Computed values

Sc5Ag4Au (P4/mmm) was studied in r²SCAN, where its volume equals 19.8 Å³ per atom.
HfCu4Si2 (P42/mnm) was studied in r²SCAN, where its volume equals 13.3 Å³ per atom.
Within r²SCAN, Hf6NiTe2 (P-62m) is found to have a volume of 20.4 Å³ per atom.
Within r²SCAN, Ca3Pm2UN6 (C2/m) is found to have a volume of 15.5 Å³ per atom.
Within r²SCAN, LaZrPd6 (P4/mmm) is found to have a volume of 17.2 Å³ per atom.
LN (R3m) was studied in r²SCAN, where its volume equals 12.4 Å³ per atom. In the lab, LiNbO3 (R3c) shows a volume of 10.61 Å³/atom (293 K, diffraction).
Within r2SCAN+rVV10, TlCaScCl6 (P-31c) is found to have a volume of 29.6 Å³ per atom.
CrSnF4 (C2/c) was studied in r2SCAN+U, where its volume equals 14.6 Å³ per atom.
ordered Na0.5Li0.5AlTe2 (I-4) was studied in r2SCAN+rVV10, where its volume equals 31.8 Å³ per atom.
Rb2BaSnSb2 (Pmc21) was studied in r2SCAN+rVV10, where its volume equals 39.4 Å³ per atom.
ZrIr4Si2 (Pnma) was studied in r²SCAN, where its volume equals 14.5 Å³ per atom.
Within r²SCAN, Hf2Fe3Si4 (Cmce) is found to have a volume of 13.4 Å³ per atom.
Within r2SCAN+rVV10, AuAlBr3Cl (P1) is found to have a volume of 30.4 Å³ per atom.
W5Pt3 (Cmmm) was studied in r²SCAN, where its volume equals 15.4 Å³ per atom.
CrNi6Rh2 (C2/m) was studied in r²SCAN, where its volume equals 11.6 Å³ per atom.
Within r2SCAN+rVV10, ordered RaSe0.5S0.5 (R-3m) is found to have a volume of 37.5 Å³ per atom.
Within r2SCAN+rVV10, ordered Cs0.5K0.5FeS2 (C2) is found to have a volume of 26.7 Å³ per atom.
Within r²SCAN, Sc4Mg3Ga (P4/mmm) is found to have a volume of 22.0 Å³ per atom.
Within r²SCAN, LiAgSc2Se4 (P2/m) is found to have a volume of 21.5 Å³ per atom.
Within r2SCAN+U, Pu7O12 (R-3) is found to have a volume of 15.2 Å³ per atom.
Tl8Po3 (C2/m) was studied in r2SCAN+rVV10, where its volume equals 32.3 Å³ per atom.
CsBiCuF6 (P1) was studied in r2SCAN+U, where its volume equals 19.5 Å³ per atom.
Within r2SCAN+U, RbV(SO4)2 (R-3) is found to have a volume of 14.0 Å³ per atom.
Within r2SCAN+rVV10, C12H8N4NiO2 (P21/c) is found to have a volume of 10.2 Å³ per atom.